{"compound": "C4H4As8", "space_group": "P21/c", "system": "under 6 GPa pressure", "method": "PET-OMAD-S+D3(BJ) (machine-learned potential)", "V/N [A^3/atom]": 13.6}
{"compound": "BiInS2", "space_group": "R-3m", "system": "biaxially strained by +2.4% in the (0001) plane", "method": "optPBE-vdW", "V/N [A^3/atom]": 27.8}
{"compound": "BiZn2CdSb", "space_group": "P-3m1", "method": "GGA-PBEsol", "V/N [A^3/atom]": 24.2}
{"compound": "cubic TaBiBa2O6", "method": "GGA-PBEsol", "V/N [A^3/atom]": 15.7}
{"compound": "B2 CoGa", "space_group": "Pm-3m", "system": "at 20 GPa", "method": "HSE", "V/N [A^3/atom]": 10.5, "experimental value": "CoGa (Pm-3m) at ambient pressure: volume 11.98 Å³/atom (diffraction)"}
{"compound": "KCsI2O6", "space_group": "Pm", "system": "biaxially strained by +0.75% in the (001) plane", "method": "HSE", "V/N [A^3/atom]": 19.8}
{"compound": "Al2Hg2FeMn3", "space_group": "Fmmm", "method": "MACE-MPA-0 (machine-learned potential)", "V/N [A^3/atom]": 15.3}
{"compound": "SrGeV2O8", "space_group": "P-3", "method": "r²SCAN", "V/N [A^3/atom]": 13.6}
{"compound": "HoMn2", "space_group": "Fd-3m", "method": "GGA-PBEsol", "V/N [A^3/atom]": 14.5}
{"compound": "C10H14O4Pt", "space_group": "P-1", "method": "HSE06+D3(BJ)", "V/N [A^3/atom]": 9.3, "experimental value": "volume 9.54 Å³/atom (200 K, diffraction)"}
{"compound": "palladium diselenide", "space_group": "P21/c", "method": "optB88-vdW", "V/N [A^3/atom]": 22.4, "experimental value": "PdSe2 (Pbca): volume 21.20 Å³/atom (diffraction)"}
{"compound": "CaHgGe", "space_group": "P63/mmc", "method": "GGA-PBEsol", "V/N [A^3/atom]": 23.6}
{"compound": "Pd3Si4", "space_group": "C2/m", "method": "r²SCAN", "V/N [A^3/atom]": 15.8}
{"compound": "Ta2LuYN4O2", "space_group": "Fmm2", "method": "MACE-MPA-0+D3(BJ) (machine-learned potential)", "V/N [A^3/atom]": 12.2}
{"compound": "chlorine", "space_group": "C2/m", "method": "PET-MAD-S 1.6+D3(BJ) (machine-learned potential)", "V/N [A^3/atom]": 27.7, "experimental value": "Cl (Cmce): volume 28.86 Å³/atom (113 K, diffraction)"}
{"compound": "Cu2CaO3", "space_group": "Cmmm", "method": "MACE-MPA-0 (machine-learned potential)", "V/N [A^3/atom]": 12.2}
{"compound": "sodium hexafluoroaluminate", "space_group": "I4/mmm", "system": "under 10 GPa pressure", "method": "MACE-MPA-0 (machine-learned potential)", "V/N [A^3/atom]": 12.6, "experimental value": "Na3AlF6 (P21/c) at ambient pressure: volume 11.79 Å³/atom (295 K, diffraction)"}
{"compound": "Sn2As2Te5", "space_group": "P-3m1", "system": "biaxially strained by -0.5% in the (0001) plane", "method": "rev-vdW-DF2", "V/N [A^3/atom]": 29.7}
{"compound": "C18H8N4O2", "space_group": "C2/m", "system": "[100] axis strained uniaxially by +2%", "method": "r2SCAN+D3(BJ)-ATM", "V/N [A^3/atom]": 9.7, "experimental value": "unstrained C18H8N4O2 (C2/m): volume 10.04 Å³/atom (296 K, diffraction)"}
{"compound": "Nb3AlN2", "space_group": "P63/mmc", "method": "r²SCAN", "V/N [A^3/atom]": 13.1}
{"compound": "L12 Ir3Ti", "system": "under 4 GPa pressure", "method": "HSE", "V/N [A^3/atom]": 13.9, "experimental value": "Ir3Ti (Pm-3m) at ambient pressure: volume 14.36 Å³/atom (diffraction)"}
{"compound": "Al4InBAs6", "space_group": "P3m1", "method": "r²SCAN", "V/N [A^3/atom]": 22.3}
{"compound": "ZnCdPb2Se4", "space_group": "P3m1", "method": "GGA-PBEsol", "V/N [A^3/atom]": 30.7}
{"compound": "K2NiF4-type barium orthostannate", "system": "[110] axis strained uniaxially by -1%", "method": "PET-OMAD-S (machine-learned potential)", "V/N [A^3/atom]": 16.2, "experimental value": "unstrained Ba2SnO4 (I4/mmm): volume 16.17 Å³/atom (diffraction)"}
{"compound": "In3BN2P2", "space_group": "P3m1", "system": "under 1.5 GPa pressure", "method": "AM05", "V/N [A^3/atom]": 16.9}
{"compound": "O3-lithium chromium oxide", "system": "[0001] axis strained uniaxially by -0.8%", "method": "r²SCAN", "remark": "not the ground state", "V/N [A^3/atom]": 8.7, "experimental value": "unstrained LiCrO2 (R-3m): volume 8.76 Å³/atom (diffraction)"}
{"compound": "Ga2InB2As5", "space_group": "R3m", "method": "GGA-PBEsol", "V/N [A^3/atom]": 20.0}
{"compound": "Ga2Ca", "space_group": "P6/mmm", "method": "GGA-PBEsol", "V/N [A^3/atom]": 21.4}
{"compound": "SrLi2GeSe4", "space_group": "I-42m", "system": "under 2 GPa pressure", "method": "LDA", "V/N [A^3/atom]": 21.7}
{"compound": "Ir6VTi", "space_group": "P-6m2", "system": "under 5 GPa pressure", "method": "r2SCAN+D3(BJ)", "V/N [A^3/atom]": 13.7}
{"compound": "ZnCdSe2", "space_group": "P4/mmm", "method": "PET-OMAD-S (machine-learned potential)", "V/N [A^3/atom]": 20.5}
{"compound": "Ni3O4", "space_group": "Cmmm", "method": "PET-OMAD-S (machine-learned potential)", "V/N [A^3/atom]": 9.3}